compound, space group, case, experiment, theory, remark, result
ordered In0.75Al0.25Sb, Cm, +3% (010) biaxial strain, -, DFT-r2SCAN, -, mean atomic volume 35 Å3/atom
face-centered cubic Rh, -, -, volume = 13.75 Å³/atom (diffraction), MACE-MPA-0 (machine-learned potential), -, mean atomic volume 14 Å3/atom
Mn2Te3Zn, P-3m1, -, -, DFT-r2SCAN, -, net spin moment 1.5 μB/atom
SiZr, P6_3/mmc, "+1.6% biaxial strain in (0001), no Poisson relaxation", -, DFT (LDA), -, energy relative to the unstrained structure 6.922 meV per atom; mean in-plane stress (negative in compression) 3.483 GPa
CHfN2Ti2, Immm, "-2.4% biaxial strain in (100), no Poisson relaxation", -, DFT-PBEsol, -, mean density of states in a window of roughly ±0.2 eV centred on E_F 0.303 states/eV per atom; energy relative to the unstrained structure 26.80 meV per atom; mean in-plane stress (negative in compression) -18.19 GPa
Al3Cu2Pt, P4/mmm, -, -, EAM (force field), without LO-TO splitting, highest optical phonon frequency at Γ 288 cm⁻¹
B2 MnNi, Pm-3m, -1.5% uniaxial strain parallel to [111], -, PW91, -, net spin moment 2.2 μB/atom
ordered W0.5Mo0.5S2, P-6m2, -1% uniaxial strain parallel to [1-100], "unstrained W0.5Mo0.5S2 (alloy, P63/mmc): band gap = 1.4 eV (photoluminescence at ambient conditions)", PBE0@PBE, -, computed energy gap 2.0 eV
AlC2Nb3, P6_3/mmc, -1% (0001) biaxial strain, -, r2SCAN+D3(BJ), -, mean density of states in a window of roughly ±0.4 eV centred on E_F 0.238 states/eV per atom
InGa3Al2N6, Cm, -1% uniaxial strain along [010], -, DFT-PBE, doubtful, directionally averaged hole effective mass (harmonic mean) 0.561 m_e
C3Ta2Ti, Immm, -, -, DFT-r2SCAN, -, mean density of states in a window of roughly ±0.2 eV centred on E_F 0.294 states/eV per atom
Hf2Se4Te2Ti, P3m1, +0.8% (0001) biaxial strain, -, r2SCAN+D3(BJ), -, energy relative to the unstrained structure 1.232 meV per atom; mean in-plane stress (negative in compression) 1.012 GPa
ZrCl4, P2/c, -, -, PBE+D3(BJ), without LO-TO splitting, highest optical phonon frequency at Γ 396 cm⁻¹
ordered In0.5Ga0.5P0.5As0.5, Pmm2, +1.2% uniaxial strain parallel to [010], -, PBE0, -, computed minimum direct band gap 1.470 eV
Co2Fe3Ni, Cmmm, -, -, DFT-PBE, -, lattice parameter a 3.900 angstrom; b-axis lattice constant 11.71 angstrom; cell length c 3.018 angstrom; crystal density 8.292 g cm⁻³; mean nearest-neighbour (NN) spacing 2.456 angstrom; distance from iron to the closest atom in its first coordination shell 2.446 angstrom
Al3In2N7Sc2, R3m, +1.5% (0001) biaxial strain, -, SevenNet-0 (machine-learned potential), -, energy relative to the unstrained structure 5.840 meV per atom; mean in-plane stress (negative in compression) 5.723 GPa
W3GeSi5, Fmm2, -3% uniaxial strain along [001], -, DFT-r2SCAN, doubtful, mean density of states in a window of roughly ±0.2 eV centred on E_F 0.072 states/eV per atom
NbS8W3, P-6m2, -2% (0001) biaxial strain, -, DFT (LDA), -, computed energy gap 0.0 eV
O6OsTc, P4/mmm, -, -, DFT-r2SCAN, -, mean density of states in a window of roughly ±0.2 eV centred on E_F 0.286 states/eV per atom
α-GaN, -, -, "band gap = 3.39 eV (2H, direct)", HSE06@PBE, -, computed energy gap 2.9 eV
AlCZn, F-43m, -, -, DFT-PBEsol, -, total density of states (TDOS) at E_F 0.543 states/eV per atom; mean Fermi velocity ⟨v_F⟩ 7.011 10⁵ m/s
CsGaOSe, Pmm2, -, -, DFT-PBEsol, -, longest center-to-vertex distance in the Se coordination polyhedron 2.429 angstrom
ScTaO4, P-4m2, -, -, DFT-r2SCAN, -, wavenumber of the lowest-lying optical phonon at the Brillouin zone centre (negative if imaginary) -138.8 cm⁻¹
vacancy-ordered double perovskite Cl6Rb2Sn, Fm-3m, -1.5% uniaxial strain parallel to [110], unstrained Cl6Rb2Sn (Fm-3m): volume = 28.94 Å³/atom (diffraction), AM05, -, mean atomic volume 30 Å3/atom
NiPt, R-3m, at 1.5 gigapascals, -, optB88-vdW, -, mean atomic volume 14 Å3/atom
B2AlAsSb2, P3m1, -, -, DFT-PBEsol, without LO-TO splitting, highest optical phonon frequency at Γ 609 cm⁻¹
Co7Mn, P4/mmm, +4.5% uniaxial strain parallel to [100], -, DFT-PBEsol, doubtful, net spin moment 1.5 μB/atom
Fe2NiPt, P3m1, -, -, DFT-PBE, -, crystal density 11.71 g cm⁻³; mean nearest-neighbour (NN) spacing 2.560 angstrom; lattice parameter a 2.651 angstrom; cell length c 8.514 angstrom; mean distance d_avg of the 12 nearest atoms from the Fe site 2.626 angstrom
CuMg, P4mm, -, -, DFT-PBEsol, -, mean atomic volume 15 Å3/atom
ordered MoSnS2.5Se1.5, Cm, -, -, rev-vdW-DF2, -, ΔE_f -0.5 eV/atom
AuBiNiSn, P3m1, -, -, DFT-PBEsol, doubtful, mean Fermi velocity ⟨v_F⟩ 7.382 10⁵ m/s
Ba2FeO6Ta, P4/mmm, -2% (001) biaxial strain, -, DFT-PBE, not the ground state, mean atomic volume 14 Å3/atom